Within DFT-r2SCAN, KInHf2O6 (P4/mmm) is found to have a volume of 13.4 Å³/atom.
Within DFT (LDA), a sheet of MoSTe (remark: doubtful) is found to have an electron affinity of 5.37 eV.
InB7N8 (Amm2) (P = 4 GPa) was studied in rev-vdW-DF2, where its longest distance from N to its first shell of neighbours equals 1.565 Å and its change in volume equals -8.149 %.
In experiments on unstrained MgF2 (P42/mnm), the band gap is 12.0 eV. sellaite (MgF2) (under uniaxial strain of -4.5% in the [100] direction, other dimensions fixed) was studied in GW (G₀W₀@PBE), where its theoretical band gap equals 11.72 eV.
ruthenium palladium germanide (RuPdGe) (P4/nmm) was studied in AM05, where its magnetic moment equals 0.10 μB/atom.
Within MACE-MPA-0 (machine-learned potential), Os2B3C (Pmn21) (P = 4 GPa) is found to have a volume of 8.8 Å³/atom.
Within rev-vdW-DF2, cadmium aluminum gallium sulfide (CdAlGaS4) (I-4) (biaxially strained by -2% in the (110) plane) is found to have a volume of 22.1 Å³/atom.
Within WC, PtAl7 (Pmmm) is found to have a theoretical band gap of 0.00 eV.
Within DFT-PBE, MgZn7O8 (Pm) (+0.8% uniaxial strain along [010]) is found to have a lattice constant a of 5.658 Å, a lattice constant b of 3.312 Å, a lattice constant c of 10.53 Å, a density of 5.131 g/cm³, a mean distance to the nearest neighbour of 1.997 Å and a shortest distance from Mg to its first shell of neighbours of 1.983 Å.
Within PBEsol+U, scandium copper indium oxide (ScCu2InO4) (C2/m) (biaxially strained by +2% in the (010) plane) (remark: doubtful) is found to have a hole mass (harmonic mean over directions) of 3.457 m_e.
Be (P42/mnm) was studied in rVV10, where its density of states within about 0.2 eV of the Fermi level equals 0.090 states/eV per atom and its energy relative to the bcc structure equals -44.12 meV/atom.
Within PBE+D3(BJ), Ga2TeSe (P3m1) is found to have a hole mass (harmonic mean over directions) of 0.119 m_e, a shear modulus (Hill average) of 18.76 GPa, a Young's modulus (Hill average) of 46.42 GPa, an elastic constant C11 of 80.91 GPa and an elastic constant C12 of 22.39 GPa.
Experimentally, unstrained CaBr2 (Pnnm) has a volume of 32.74 Å³/atom (diffraction). rutile-type CaBr2 (P42/mnm) (-1% uniaxial strain along [110]) was studied in DFT-PBE, where its volume equals 34.4 Å³/atom.
cesium silver fluoride (CsAgF2) (P4/mmm) was studied in DFT-PBEsol, where its volume equals 20.7 Å³/atom.
In3Ga2P2As3 (R3m) (biaxially strained by -0.5% in the (0001) plane) was studied in SevenNet-0 (machine-learned potential), where its volume equals 25.8 Å³/atom.
lead bismuth tin oxide (PbBi2SnO6) (R3) was studied in revPBE, where its theoretical smallest direct gap equals 2.390 eV.
Experiment gives Pt (Fm-3m) a shear modulus of 60.9 GPa (annealed), a Young's modulus of 168 GPa (fcc), a C11 of 346.7 GPa (single crystal, 300 K) and a C12 of 251 GPa (fcc). Pt (Fm-3m) was studied in DFT-PBE, where its density of states within about 0.2 eV of the Fermi level equals 1.886 states/eV per atom, its mean Fermi velocity equals 4.045 10⁵ m/s, its shear modulus (Hill average) equals 54.99 GPa, its Young's modulus (Hill average) equals 153.7 GPa, its elastic constant C11 equals 308.7 GPa and its elastic constant C12 equals 221.2 GPa.
titanium carbide (Ti6C5) (C2/m) was studied in DFT-PBEsol, where its formation energy equals -0.91 eV/atom.
As measured, CuO (C2/c) has a Poisson's ratio of 0.31 (polycrystal, measured elastic data extrapolated to full density) and a Debye temperature of 390 K (calorimetric, low-temperature heat capacity). CuO (P63mc) was studied in DFT-PBEsol, where its elastic constant C33 equals 278.7 GPa, its elastic constant C44 equals 18.28 GPa, its Poisson's ratio (Hill average) equals 0.437, its longitudinal speed of sound in a polycrystal equals 5.431 km/s, its transverse speed of sound in a polycrystal equals 1.813 km/s and its elastic Debye temperature equals 276.0 K.
Mg4Se3S (Pm-3m) was studied in MACE-MPA-0 (machine-learned potential), where its longitudinal speed of sound in a polycrystal equals 5.665 km/s, its transverse speed of sound in a polycrystal equals 3.397 km/s and its elastic Debye temperature equals 411.6 K.
cesium lithium gallium chloride (Cs2LiGaCl6) (P4/mmm) (keeping the Cs2LiGaBr6 lattice) was studied in DFT-PBEsol, where its hole mass (harmonic mean over directions) equals 1.900 m_e.
Within DFT-PBE, calcium cobalt chloride (CaCoCl5) (C2/c) is found to have a volume of 22.6 Å³/atom.
Within PBE+U, titanium oxide (TiO2) (Fd-3m) ((001) biaxial strain, ε_∥ = +3%, ε_⊥ = 0) is found to have an energy relative to the unstrained cell of 23.99 meV/atom and a mean in-plane stress, positive in tension of 4.740 GPa.
Fe2PtNi9 (P4/mmm) (-2% uniaxial strain along [100]) was studied in EAM (force field), where its volume equals 11.1 Å³/atom.
Within DFT-PBEsol, lanthanum scandium phosphide (LaScP) (I4/mmm) is found to have a shear modulus (Hill average) of 29.94 GPa, a Young's modulus (Hill average) of 79.20 GPa, an elastic constant C11 of 113.5 GPa, an elastic constant C12 of 49.16 GPa, an elastic constant C13 of 55.86 GPa and an elastic constant C33 of 121.8 GPa.
NbSiC2 (P3m1) (uniaxially strained by +1.5% along [1-100]) was studied in DFT-PBE, where its density of states within about 0.4 eV of the Fermi level equals 0.408 states/eV per atom.
Within DFT-PBE, copper chromium sulfide (CuCr2S4) (C2/m) (remark: not the ground state) is found to have a density of 4.578 g/cm³, a mean distance to the nearest neighbour of 2.318 Å, a lattice constant a of 12.52 Å, a lattice constant b of 3.356 Å, a lattice constant c of 5.680 Å and a β of the conventional cell of 115.9 °.
As measured, Al0.40In0.60N (alloy, P63mc) has an optical gap of 2.3 eV (film, 298 K, apparent gap, high residual carrier concentration, optical transmittance). indium aluminum nitride (In3Al2N5) (R3m) was studied in DFT-r2SCAN, where its theoretical band gap equals 0.82 eV.
scandium yttrium nitride (Sc5YN6) (C2/m) was studied in PET-MAD-S 1.6+D3(BJ) (machine-learned potential), where its lowest optical phonon at the zone centre (negative if imaginary) equals 165.1 cm⁻¹.
Within PET-MAD-S 1.6 (machine-learned potential), hafnium molybdenum nitride (HfMo2N3) (P-6m2) (remark: without LO-TO splitting) is found to have a highest zone-center phonon of 552 cm-1.
Within LAK, the W-Pb compound WPb2 (P6222) is found to have a density of states within about 0.2 eV of the Fermi level of 0.513 states/eV per atom.
Within MACE-MPA-0 (machine-learned potential), lanthanum ruthenium aluminum oxide (La2RuAlO6) (I4/m) (biaxially strained by +1.5% in the (001) plane) is found to have a volume of 12.2 Å³/atom.